DFT results

Calculations on Al2PSb [P-4m2] with HSE03 yield a calculated minimum direct energy gap of 1.083 eV.
Calculations on CaCd₂P₂ [#164] with GW (G0W0 from PBE) yield a calculated minimum direct energy gap of 1.436 eV. In experiments on it, the band gap is 1.58 eV (powder, photoluminescence).
With LDA, we obtain for wurtzite silicon carbide (hexagonal wurtzite as starting point) a calculated minimum direct energy gap of 3.953 eV. Experimentally, SiC (3C, F-43m) has a smallest direct gap of 6.0 eV (298 K).
With revPBE, we obtain for TiSiO₄ (titanium orthosilicate) [#3] (-1.6% [010] uniaxial strain) a calculated minimum direct energy gap of 4.106 eV.
Calculations on zinc-blende aluminum phosphide [#216] (shear strain of +1.12% between the [110] and [001] directions) with PW91 yield a calculated minimum direct energy gap of 3.354 eV. Measurements on unstrained AlP (F-43m) find a smallest direct gap of 3.56 eV (300 K).
With HSE06@PBE, we obtain for Cs₂CdSeSO₆ [#160] a calculated minimum direct energy gap of 4.908 eV.
Calculations on Zn₂As₂O₇ (zinc pyroarsenate) [#12] ((010) plane strained biaxially by +2%) with SCAN yield a calculated minimum direct energy gap of 2.827 eV.
With PBEsol, we obtain for K₃B₂Nb₃O₁₂ [#157] (+2.4% (0001) biaxial strain, out-of-plane dimension fixed) a calculated minimum direct energy gap of 2.108 eV.
With PBE, we obtain for YInN₂ [#11] ((010) plane strained biaxially by +3%) a calculated minimum direct energy gap of 0.307 eV.
Calculations on KLiTa2O6 [Cmmm] with PBE yield a calculated minimum direct energy gap of 2.291 eV.
With HSE06@PBE, we obtain for Ge3Sn3N8 [P-6] a calculated minimum direct energy gap of 1.739 eV.
With PBE0@PBE, we obtain for Li₄Cl₃Br [#12] a calculated minimum direct energy gap of 7.648 eV.